DFT results

Calculations on Ag₂CdSiSSe₃ (Cm, monoclinic) with HISS yield a calculated minimum vertical band gap of 2.018 eV.
Calculations on the (010) surface of Cu2ZnSnSeTe3 (Cm) (4.2 Å film) with hybrid DFT (HSE06) yield a calculated minimum vertical band gap of 1.618 eV.
Experiment gives bulk AgSbS2 (miargyrite, monoclinic, Cc) a band gap of 1.72 eV (powder, diffuse reflectance spectroscopy). With HISS, we obtain for silver antimony sulfide (100) (Pnma, orthorhombic) (9.3 Å thin film) a calculated minimum vertical band gap of 2.018 eV.
Calculations on MgCd₃STe₃ (112̄0) (R3m, rhombohedral) (4.5 Å thin film) with HISS yield a calculated minimum vertical band gap of 3.363 eV.
Calculations on orthorhombic lanthanum yttrium oxide (100) (6.0 Å thin film) with HISS yield a calculated minimum vertical band gap of 4.791 eV.
With hybrid DFT (HSE06), we obtain for tin sesquiselenide (0001) (R3̄c, rhombohedral) (6.5 Å thin film) a calculated minimum vertical band gap of 1.268 eV.
With DFT (r2SCAN), we obtain for RbCl₃ (100) (P1̄, triclinic) (22.0 Å thin film) a calculated minimum vertical band gap of 2.593 eV.
With HSE06@PBE, we obtain for ordered Si₀.₅Ge₀.₅ (0001) (P6̄m2, hexagonal) (19.3 Å thick hydrogen-passivated film) a calculated minimum vertical band gap of 1.250 eV.
Calculations on calcium thiosilicate (001) (Fddd, orthorhombic) (11.2 Å thin film) with hybrid DFT (HSE06) yield a calculated minimum vertical band gap of 3.795 eV.
With DFT (r2SCAN), we obtain for Al₂Ge₂O₇ (001) (C2/c, monoclinic) (9.1 Å thin film) a calculated minimum vertical band gap of 4.171 eV.
Calculations on CdInPS (112̄0) (R3m, rhombohedral) (4.1 Å thin film) with hybrid DFT (HSE06) yield a calculated minimum vertical band gap of 2.876 eV.
Calculations on BeZn₄Se₃Te₂ (Imm2, orthorhombic) with hybrid DFT (HSE06) yield a calculated minimum vertical band gap of 2.134 eV.
Measurements on bulk TlCl (CsCl structure, Pm-3m) find a smallest direct gap of 3.41 eV (4.2 K, X6+ to X6-). Calculations on the (001) surface of TlCl (Fm-3m) (9.5 Å film) with evGW0@r²SCAN yield a calculated minimum vertical band gap of 5.290 eV.
Calculations on potassium hexafluorobromate (112̄0) (R3̄m, rhombohedral) (11.5 Å thin film) with hybrid DFT (HSE06) yield a calculated minimum vertical band gap of 5.155 eV.
In experiments on bulk As (black arsenic, Cmce), the band gap is 0.3 eV (direct, bulk). Calculations on an ultrathin sheet of gray arsenic (R3̄m, rhombohedral) (number of layers: 2) with HSEsol yield a calculated minimum vertical band gap of 2.188 eV.
Calculations on KGaSe₂ (001) (C2/c, monoclinic) (5.4 Å thin film) with hybrid DFT (HSE06) yield a calculated minimum vertical band gap of 3.510 eV.